Simulation summary

1. BaZnSi in P6_3/mmc: r2SCAN shear modulus 35 GPa, tensile modulus 84 GPa
2. RbHo(SO4)2 in P-3m1: r2SCAN average volume per atom 17.1 A^3/atom
3. LiMgBeH5 in P-1: HSE06 calculated band gap 5.06 eV
4. LaFeSiO5 in C2/c: r²SCAN+U max. atomic moment 3.85 μ_B, magnetization 0.00 T, E(lowest non-FM order) − E(FM) -129 meV per magnetic atom
5. KZn3InO5 in R3m: r2SCAN incompressibility 125 GPa
6. α-cesium lead bromide: HSEsol average volume per atom 40.6 A^3/atom [observed: volume 40.45 Å³/atom (diffraction)]
7. Tl2Fe2O5 in P4/mmm: r²SCAN+U volumetric mass density 8.65 g/cm^3, energy above the convex hull of competing phases 87 meV per atom
8. Li2MgS2 in P-4m2: r²SCANh calculated band gap 4.43 eV
9. thallium tetrachlorogallate (TlGaCl4) in I4_1/a: PBE volumetric mass density 3.57 g/cm^3, energy above the convex hull of competing phases 7 meV per atom, cohesive energy 2.92 eV per atom
10. CaCu2S2 in P-3m1: DD-r²SCANH with spin-orbit coupling calculated band gap 2.64 eV
11. lithium monoarsenide (LiAs) in P2_1/c: r2SCAN heat of formation -0.57 eV per atom
12. iodine (I) in P3_121: PBE volumetric mass density 4.41 g/cm^3, energy above the convex hull of competing phases 113 meV per atom, cohesive energy 1.21 eV per atom, Fermi-level density of states 1.09 per eV per atom [observed: I (Cmce): cohesive energy 1.11 eV per atom (0 K); I2 (Cmce): density 4.94 g/cm³ (293 K, given as specific gravity)]
13. KTlS2 in I4/mcm: HSEsol heat of formation -0.71 eV per atom
14. Na3Zn2Bi3 in Cmcm: r²SCAN+rVV10 volumetric mass density 6.34 g/cm^3, energy above the convex hull of competing phases 36 meV per atom, cohesive energy 2.07 eV per atom, Fermi-level density of states 0.087 per eV per atom
15. anti-K2NiF4-type Ba4As2O: HSE06 heat of formation -1.65 eV per atom
16. NbVCo2Si2 in Pmn21: PBEsol magnetic moment per atom 0.00 μ_B/atom
17. Sr2Nb5O9 in P4/mmm: PBE volumetric mass density 6.17 g/cm^3, energy above the convex hull of competing phases 25 meV per atom, cohesive energy 6.68 eV per atom, Fermi-level density of states 0.17 per eV per atom
18. Li2Co3F8 in P4332: r²SCAN+U heat of formation -2.58 eV per atom
19. KYSe2 in P63/mmc: r2SCAN magnetic moment per atom 0.00 μ_B/atom
20. CeMn3Rh4O12 in Im-3: r²SCAN+U heat of formation -1.76 eV per atom
21. Cs2PdBr4F2 in I4/mmm: r²SCAN+rVV10 average volume per atom 30.0 A^3/atom
22. uranium borocarbide (UBC) in Cmcm, no spin: r2SCAN heat of formation -0.49 eV per atom
23. LaMo2Al4 in I4/mmm: r2SCAN volumetric mass density 5.76 g/cm^3, energy above the convex hull of competing phases 90 meV per atom, cohesive energy 4.55 eV per atom, Fermi-level density of states 0.55 per eV per atom
24. Be2MnF6 in I-42m: r²SCAN+U (remark: the magnetic order is undecided) magnetic moment per atom 0.00 μ_B/atom
25. Li2B4O7 in Imm2: HSE06 calculated Eg (direct) 6.84 eV [observed: Li2B4O7 (I41cd): optical gap 7.3 eV (absorption edge)]
26. LiCuFe2Se4 in Fmm2: r2SCAN magnetic moment per atom 0.00 μ_B/atom
27. Li2FeO4 in I-4: PBE magnetic moment per atom 0.00 μ_B/atom
28. Co4Be in P-3m1: r2SCAN average volume per atom 10.2 A^3/atom
29. ordered Ta2.5Nb0.5S2 in Aem2: r²SCAN+rVV10 heat of formation -0.85 eV per atom
30. Na3BeICl4 in P4/nmm: PBE shear modulus 9.7 GPa, tensile modulus 25 GPa
31. Sr2GaPaO6 in P21/c: r2SCAN heat of formation -3.18 eV per atom
32. Na2SiAs2 in Ibam: r2SCAN average volume per atom 23.9 A^3/atom